Simulation summary

* Nb₂MoNi [P4/mmm, tetragonal]: GGA-PBEsol cell volume per atom 15.2 Å³ per atom
* WNi₅Al₄ [P4/mmm, tetragonal]: GGA-PBEsol cell volume per atom 11.9 Å³ per atom
* Na₅InF₈ [R-3m, rhombohedral]: LDA cell volume per atom 13.9 Å³ per atom
* Ir₃Si₂ [P-3m1, trigonal], biaxially strained by -1% in the (0001) plane: LDA cell volume per atom 13.9 Å³ per atom
* Ta₂WMoSe₈ [P-6m2, hexagonal], under uniaxial strain of +1.6% in the [11-20] direction: r2SCAN+D3(BJ) cell volume per atom 21.5 Å³ per atom
* MnNi₃Co [I4mm, tetragonal]: r²SCAN (remark: doubtful: the cells may be in different spin or electronic states, so their differences needn't come from the stated change) cell volume per atom 11.4 Å³ per atom
* face-centered cubic Au, under uniaxial strain of -1.2% in the [110] direction: r²SCAN cell volume per atom 17.5 Å³ per atom [measured: unstrained Au (Fm-3m): volume = 16.88 Å³/atom (293 K, diffraction)]
* MgCd₂SnO₄ [Imm2, orthorhombic], pressure: 15 GPa: PET-MAD-S 1.6 (machine-learned potential) cell volume per atom 12.3 Å³ per atom
* Ag₂CdGeSe₃Te [Cm, monoclinic]: SOGGA cell volume per atom 26.6 Å³ per atom
* NaHg2GaS4 [P1]: PET-OMat-S (machine-learned potential) cell volume per atom 25.6 Å³ per atom
* β-MoSi₂, biaxially strained by +1.6% in the (10-10) plane: LDA cell volume per atom 13.4 Å³ per atom [measured: unstrained MoSi2 (I4/mmm): volume = 13.42 Å³/atom (diffraction)]
* BeCu₂PbTe₄ [I-4, tetragonal]: r²SCAN cell volume per atom 27.9 Å³ per atom
* YIn₂Ga₆ [P6/mmm, hexagonal]: GGA-PBEsol cell volume per atom 20.1 Å³ per atom
* PbSn₂HgS₄ [P2/m, monoclinic]: LDA cell volume per atom 22.8 Å³ per atom
* ZnGeSe [P3m1, trigonal]: PET-MAD-S 1.6 (machine-learned potential) cell volume per atom 19.5 Å³ per atom
* Pb3CdTe4 [R-3m], +2.4% biaxial strain in the (0001) plane: PET-MAD-S 1.6 (machine-learned potential) cell volume per atom 34.0 Å³ per atom